First-principles data

## Mn2FeCo (space group Pmm2)
PBE results
remark: doubtful
volume: 10.4 Å³/atom

## TaNb3Mo2C3 (space group P3m1)
r2SCAN results
volume: 13.5 Å³/atom

## ordered Sn0.4Si0.1Ge0.5 (space group Imm2, #44), uniaxial [010] strain of -1.5%
GFN1-xTB (tight binding) results
volume: 27.1 Å³/atom

## Al2InAs3 (space group P3m1, #156)
PET-MAD-S 1.6 (machine-learned potential) results
volume: 24.7 Å³/atom

## ordered ZnS0.8Se0.2 (space group R3m, #160), uniaxial [1-100] strain of -0.5%
PET-OMat-S (machine-learned potential) results
volume: 20.8 Å³/atom

## In2Cu3Ag3 (space group Pmm2, #25), uniaxial [100] strain of +1%
PET-OMat-S (machine-learned potential) results
remark: doubtful: it relaxed to a cell whose proportions differ from the given one's by over 8%
volume: 18.0 Å³/atom

## ordered Ge0.5Si0.5O2 (space group Cc, #9)
PBE results
volume: 19.0 Å³/atom

## Sc4YN5 (space group Immm, #71)
MACE-MPA-0+D3(BJ) (machine-learned potential) results
volume: 11.9 Å³/atom

## titanium(III) oxychloride (TiOCl) (space group Pmmn, #59), (001) in-plane biaxial strain of -3%
rVV10 results
volume: 16.1 Å³/atom
measured: unstrained TiOCl (Pmmn): volume 17.14 Å³/atom (diffraction)

## ZrHf2GeSi2N8 (space group C2, #5), uniaxial [010] strain of -1%
PET-OMAD-S (machine-learned potential) results
volume: 11.9 Å³/atom

## titanium dioxide (TiO2) (space group P6_222, #180)
SevenNet-l3i5 (machine-learned potential) results
volume: 20.2 Å³/atom
measured: TiO2 (P42/mnm): volume 10.39 Å³/atom (300 K, diffraction)

## cubic NaTaO3 (space group Pm-3m)
PBE results
volume: 12.4 Å³/atom
measured: volume 12.15 Å³/atom (diffraction)